- MnCo5Al4 (P4/mmm): DFT (r2SCAN) volume 11.4 Å3/atom
- Al2Ba2I (P63/mmc): DFT (r2SCAN) volume 36.7 Å3/atom
- MgBi2Ba3O9 (P-3m1): r²SCAN+rVV10 volume 14.6 Å3/atom
- AgNaGe (Pnma): DFT (r2SCAN) volume 20.6 Å3/atom
- V5TaC3 (C2/m): DFT (r2SCAN) volume 11.6 Å3/atom
- Ga2Mn (P-1): DFT (r2SCAN) volume 15.2 Å3/atom
- CdMgSe2 (P-4m2): r²SCANh volume 27.4 Å3/atom
- Ga6Sr5O14 (P21/c): DFT (r2SCAN) volume 14.5 Å3/atom
- Ge6Sb7Te16 (P1), spin polarization neglected: r²SCAN+rVV10 volume 31.3 Å3/atom
- Pt3CaSi2 (C2/m): DFT (r2SCAN) volume 17.4 Å3/atom
- TaN (P-62m): r²SCAN+rVV10 volume 11.3 Å3/atom; vs experiment: volume 11.34 Å³/atom (diffraction)
- Y7ScO12 (C2/c): r²SCAN+rVV10 volume 14.4 Å3/atom
- Fe2TaB2 (I4/mmm): r²SCAN+rVV10 volume 9.9 Å3/atom
- Ag2AsSe3 (Imm2): r²SCAN+rVV10 volume 25.2 Å3/atom
- GaAu2Te3 (Cc): DFT (r2SCAN) volume 30.0 Å3/atom
- KBa2Al2F11 (I4/mmm): DFT (r2SCAN) volume 15.5 Å3/atom
- In7BiSb24S48 (Cm): HSE06+D3 volume 24.5 Å3/atom
- BaSbTe3 (P212121): r²SCAN+rVV10 volume 35.5 Å3/atom; vs experiment: volume 35.51 Å³/atom (diffraction)
- Ga3Pt5 (Cmmm): DFT (r2SCAN) volume 14.9 Å3/atom; vs experiment: volume 14.74 Å³/atom (diffraction)
- Ba2Ni (C2/m): DFT (r2SCAN) volume 45.0 Å3/atom
- InPb4Te5 (C2/m): r²SCAN+rVV10 volume 33.3 Å3/atom
- Cd2RuDy2 (I4/mmm): DFT (r2SCAN) volume 22.4 Å3/atom
- Be16Zn16OTe31 (Imm2): HSEsol volume 24.8 Å3/atom
- CdPb2Br6 (P-31m): r²SCAN+rVV10 volume 33.4 Å3/atom